compound, space group, case, functional, remark, result, observed
CuZn, R-3m, -, MACE-MPA-0 (machine-learned potential), -, volume 13 Å³ per atom, CuZn (Pm-3m): volume = 12.77 Å³/atom (diffraction)
(110)-oriented B2 MnPd surface, -, 17.4 Å thick layer, r²SCAN, not the ground state, net magnetic moment 2.3 μB per atom, -
(11-20)-oriented GaBSb2 surface, No. 160, 4.0 Å thick layer, GGA-PBEsol, -, mean distance to the nearest neighbour 2.298 Å; distance between the film's outermost nuclei 2.942 Å; shortest distance between two atoms 2.180 Å, -
SnGeSiN4, No. 74, "Ga_Ge center, 1/4 substitution", GGA-PBE, "doubtful: the moment doesn't fit the electron count, so bands are partly filled on this k-mesh", net spin moment of the cell 0.701 μB; largest spin moment on one atom 0.073 μB, -
(100)-oriented HfCoNiSi2 surface, No. 119, 5.5 Å thick layer, GGA-PBEsol, -, density of states within about 0.2 eV of the Fermi level 0.932 states/eV per atom; spin polarisation near the Fermi level -8.02 %; largest spin moment on one atom 0.277 μB, -
K3GaP2, C2/c, -, GGA-PBE, -, formation energy -0.4 eV per atom, -
BN, -, sheet, LDA, -, electron affinity 1.5 eV, -
(100)-oriented FeCoNi surface, No. 107, 3.7 Å thick layer, r²SCAN, -, net magnetic moment 1.9 μB per atom, -